formula & symmetry & system & lab value & theory & remark & result \\
\hline
Bi2Al2As3Br3 & - & sheet & - & HSE06 & - & theoretical band gap Eg 1.5 eV \\
tetragonal Ge₃Pd₄Si & I4mm, no. 107 & - & - & r²SCAN & - & electronic density of states near the Fermi level (within about 0.2 eV) 0.242 states/eV per atom \\
tetragonal NbO₄Ti & P-4m2, no. 115 & - & - & SevenNet-0 (machine-learned potential) & without LO-TO splitting & top zone-centre optical mode 553 cm^-1 \\
AlB2-type Ni₂Th & - & - & - & PBEsol & - & electronic density of states near the Fermi level (within about 0.2 eV) 1.107 states/eV per atom; average electron speed at the Fermi level 2.901 10⁵ m/s; elastic stiffness constant C11 159.8 GPa; elastic stiffness constant C12 164.9 GPa; elastic stiffness constant C13 97.83 GPa; elastic stiffness constant C33 146.5 GPa \\
tetragonal Cu₂LaSb₄Y & P4mm, no. 99 & -1.2% uniaxial strain along [100] & - & MACE-MPA-0 (machine-learned potential) & - & strain energy 0.930 meV atom⁻¹; uniaxial normal stress (compression negative) -1.030 GPa \\
211 MAX phase AlCV₂ & - & +2.4% uniaxial strain along [11-20], other dimensions held & - & r²SCAN & - & electronic density of states near the Fermi level (within about 0.2 eV) 0.565 states/eV per atom; strain energy 6.958 meV atom⁻¹; uniaxial normal stress (compression negative) 7.695 GPa \\
trigonal InN₆Sc₂Y₃ & P3m1, no. 156 & -0.5% biaxial strain in the (0001) plane & - & PBE & - & harmonic mean of the directional hole effective masses 0.436 m₀; strain energy 0.882 meV atom⁻¹; direction-averaged in-plane stress σip (positive for tension) -1.962 GPa \\
antiperovskite Ca₃GeN & - & - & - & PBE & - & bulk modulus K 56 GPa \\
tetragonal GeSb & P4/mmm, no. 123 & - & - & PBE & - & atomic volume 25 A^3/atom \\
tetragonal Ba₂O₆TiZr & P4/mmm, no. 123 & -2.4% biaxial strain in the (100) plane & - & rigid-ion Morse (force field) & - & strain energy 18.32 meV atom⁻¹; direction-averaged in-plane stress σip (positive for tension) -9.236 GPa \\
cubic Pt₂Si & Fm-3m, no. 225 & - & - & PBE & - & bulk modulus K 209 GPa \\
tetragonal As₂Ni₂Sr & I4/mmm, no. 139 & on the lattice of SrCr2As2 & unstrained As2Ni2Sr (I4/mmm): band gap = 0 eV (a metal, no gap) & PBE & - & theoretical band gap Eg 0.0 eV \\